Calculated properties

Calculations on Zn2STe (R3m) (-0.5% uniaxial strain along [0001]) with DFT-PBEsol yield a K0 of 61 GPa.
With DFT (LDA), we obtain for Al2SeS (R3m) a c13 of 10.53 GPa, a c33 of 35.25 GPa, a c44 of 9.19 GPa and a Hill-averaged Poisson ratio of 0.246.
Calculations on hexagonal Ni3N (P6_322) with PET-OMat-S (machine-learned potential) yield a mean atomic volume of 9.8 A^3/atom.
Calculations on YZnPb (F-43m) with DFT-PBEsol yield a formation energy of -0.28 eV per atom.
With DFT (r2SCAN), we obtain for zinc-blende ZnS (F-43m) a mean atomic volume of 19.6 A^3/atom. Experiment gives ZnS (F-43m) a volume of 19.78 Å³/atom (diffraction).
With DFT-PBEsol, we obtain for rutile ZnF2 (P42/mnm) a c44 of 34.48 GPa, a maximum phonon frequency at Γ (simulation cell) of 507.4 cm-1, a Hill-averaged Poisson ratio of 0.356, a vL (polycrystal) of 5.698 km s⁻¹, a transverse elastic wave velocity in the polycrystal of 2.694 km s⁻¹ and a Debye temperature (elastic) of 398.0 K. In the lab, it shows a C44 of 39.5 GPa, a Poisson's ratio of 0.334 (rutile, 296 K, Hill average from single-crystal elastic constants, ultrasonic pulse), a longitudinal speed of sound of 5.643 km/s (rutile, 296 K, isotropic Hill average from single-crystal elastic constants, ultrasonic pulse), a transverse speed of sound of 2.818 km/s (rutile, 298 K, Hill average of single-crystal constants, ultrasonic pulse) and a Debye temperature of 280 K (effective value from Lamb-Mössbauer factor, 67Zn Mössbauer recoil-free fraction).
Calculations on tetragonal CsNaS (P4/nmm) with DFT-PBEsol yield a lattice parameter a of 4.744 Å, a c of 7.812 Å, a mass density of 3.551 g/cc, an average nearest-neighbour interatomic distance of 3.060 Å, a minimum first-shell distance around Na of 2.825 Å and a maximum first-shell bond length around sodium of 2.825 Å. As measured, it has a = 4.821, c = 7.856 Å (diffraction).
With WC, we obtain for hexagonal Ta2NbCN2 (P-6m2) a DOS within ~0.2 eV of EF of 0.402 states/eV per atom.
With DFT-PBEsol, we obtain for D019 MoIr3 an electron-phonon resistivity at 300 K of 13.7 μΩ cm.
Calculations on hexagonal HfWAlC (P-6m2) with DFT-PBEsol yield an electron-phonon resistivity at 300 K of 61.2 μΩ cm.
With PET-OMAD-S (machine-learned potential), we obtain for cubic RuPtAgGa (F-43m) a mean atomic volume of 14.6 A^3/atom.
With PET-OMat-S (machine-learned potential), we obtain for Tl2CdCl4 (I4/mmm) (remark: without LO-TO splitting) a top zone-centre optical mode of 226 cm-1.